crystal & symmetry & system & functional & volume [Å³ per atom] & experiment \\
\hline
h-LuFeO$_3$ & P6$_3$cm, hexagonal & -2.4% uniaxial strain along [0001] & DFT-PBE & 12.0 & unstrained LuFeO3 (Pnma): volume 10.94 Å³/atom (diffraction) \\
Ruddlesden-Popper Sr3Fe2O6 & I4/mmm & - & PBE+U & 14.3 & - \\
NbW2Mo & Pmmm & -1.5% biaxial strain in the (001) plane & PET-OMat-S (machine-learned potential) & 16.3 & - \\
hedenbergite (CaFeSi$_2$O$_6$) & - & - & DFT-PBEsol & 11.0 & volume 11.27 Å³/atom (298 K, diffraction) \\